{"formula": "Al₂NiCo", "sg": "P4/mmm, No. 123", "case": "(110) surface plane, 6.0 Å thick film", "xc": "DFT (PBEsol)", "average nearest-neighbor distance ⟨dNN⟩ [Å]": 2.420, "slab thickness between the outermost nuclei [Å]": 4.197, "shortest interatomic distance d_min [Å]": 2.376}
{"formula": "BiF3", "sg": "Pnma", "case": "(001) surface, 7.6 Å film", "xc": "DFT (PBE)", "electron affinity χ [eV]": 3.29}
{"formula": "Co₃Si₂", "sg": "P-6m2, No. 187", "case": "(11-20) surface plane, 7.5 Å thick film", "xc": "DFT (PBEsol)", "average nearest-neighbor distance ⟨dNN⟩ [Å]": 2.263, "slab thickness between the outermost nuclei [Å]": 5.917, "shortest interatomic distance d_min [Å]": 2.151}
{"formula": "In3GaTe2Se2", "sg": "P3m1", "case": "neutral In-on-Ga antisite, 32-atom cell", "xc": "PBE+D3(BJ)", "avg. 1NN radial relaxation around the defect (+ outward, − inward) [Å]": 0.126, "largest host-atom relaxation distance [Å]": 0.191}
{"formula": "ordered In₀.₆Al₀.₄As", "sg": "Imm2, No. 44", "xc": "DFT (PBEsol)", "bulk modulus B0 [GPa]": 62}
{"formula": "manganese(II) oxide (MnO)", "sg": "R-3m, No. 166", "xc": "hybrid DFT (HSE06)", "computed max. energy gap near EF [eV]": 2.903, "computed ε(lowest unoccupied) − ε(highest occupied) [eV]": 2.903, "maximum local spin moment [μ_B]": 4.255, "experiment": "ordered moment 4.61 μB (for Mn, 2 K, neutron powder diffraction); MnO (manganosite, Fm-3m): band gap 3.6 eV"}
{"formula": "AuS", "case": "(10-10) film, about 10 Å thick", "xc": "DFT (PBE)", "DOS within ~0.2 eV of EF [states/eV per atom]": 0.819}
{"formula": "AlCuRu₂", "sg": "Pmn2₁, No. 31", "case": "(100) surface plane, 4.3 Å thick film", "xc": "PW91", "remark": "doubtful: it includes the strain energy of another functional's geometry", "surface energy per unit area [J/m^2]": 1.43}
{"formula": "ZnHg₂SeTe₂", "sg": "Imm2, No. 44", "case": "(100) surface plane, 4.4 Å thick film", "xc": "PBE+D3(BJ)", "remark": "doubtful: it includes the strain energy of another functional's geometry", "surface energy per unit area [J/m^2]": 0.29}
{"formula": "ordered Sn₂.₅Ge₀.₅C₂", "sg": "R3m, No. 160", "case": "(11-20) surface plane, 3.7 Å thick film", "xc": "DFT (r2SCAN)", "ionization potential (IP) [eV]": 5.04}
{"formula": "Sc₂CS", "sg": "P3m1, No. 156", "case": "(11-20) surface plane, 5.7 Å thick film", "xc": "DFT (PBE)", "ionization potential (IP) [eV]": 3.51}
{"formula": "ordered In₀.₇₅Al₀.₂₅P", "sg": "Pmm2, No. 25", "case": "V(P)⁰ center (next to 4 In), 32-atom cell, μi = μi(pure element)", "xc": "DFT (PBEsol)", "remark": "doubtful: it includes the strain energy of another functional's geometry", "defect formation energy [eV]": 2.64}
{"formula": "B2 FeRh", "sg": "Pm-3m", "case": "(110) surface, 8.5 Å film", "xc": "optB88-vdW", "magnetic moment [μB/atom]": 2.10}
{"formula": "SbNi₂AlO₆", "sg": "R3, No. 146", "case": "Zn(Al) center, 1 in every 4 substituted", "xc": "DFT (PBE)", "remark": "doubtful", "cell spin magnetic moment [μ_B]": 1}
{"formula": "CrI3", "case": "sheet", "xc": "DFT (PBE)", "ionization potential (IP) [eV]": 5.79}
{"formula": "ReMo₃S₆Se₂", "sg": "Cm, No. 8", "case": "Moᵢ⁰ center, 24-atom cell, μi = μi(pure element)", "xc": "PBE+D3(BJ)", "remark": "doubtful: the cells may differ in a second way, such as a distortion that only some of them made, so their differences needn't come from the stated change", "defect formation energy [eV]": 1.23}